Crystal; Symmetry; System; Method; Remark; Cell volume per atom [Å^3/atom]; experiment
Nb2RuCo3; R-3m, #166; ε_biax = -1.5% in the (0001) plane; PBEsol; -; 12.8; -
C4Cl6Ge2O4Ru; P21/c; -; r²SCAN+rVV10; -; 21.2; volume 22.58 Å³/atom (diffraction)
Ge2H12B2N2; P21/c, #14; -; BEEF-vdW; -; 11.4; -
ordered Mg0.4Cd0.2Hg0.4Te; C222, #21; -; r2SCAN; -; 34.7; -
Cs2InSb; P21/m, #11; -1% [010] uniaxial strain; PBEsol; -; 46.9; -
Ca2CrO3Br; P4/nmm; -; HSE06+D3(BJ); not the ground state; 14.6; -
In7PAs2Sb4; R3m; -; r2SCAN; -; 31.9; -
BaAgSn6; P4/mmm, #123; -; SOGGA; -; 28.9; -
Cd2MgSSe2; P-3m1, #164; -; r2SCAN; -; 21.3; -
Pb2MgSbBi; Cmc21, #36; -; PBEsol; -; 30.4; -
Pt2NiRu3; R3m; -; r²SCAN+rVV10; -; 16.1; -
Sr3In2O4Te2; R-3m; at 6 GPa; HSE06+D3(BJ); doubtful: it relaxed to a cell whose proportions differ from the given one's by over 8%; 17.9; -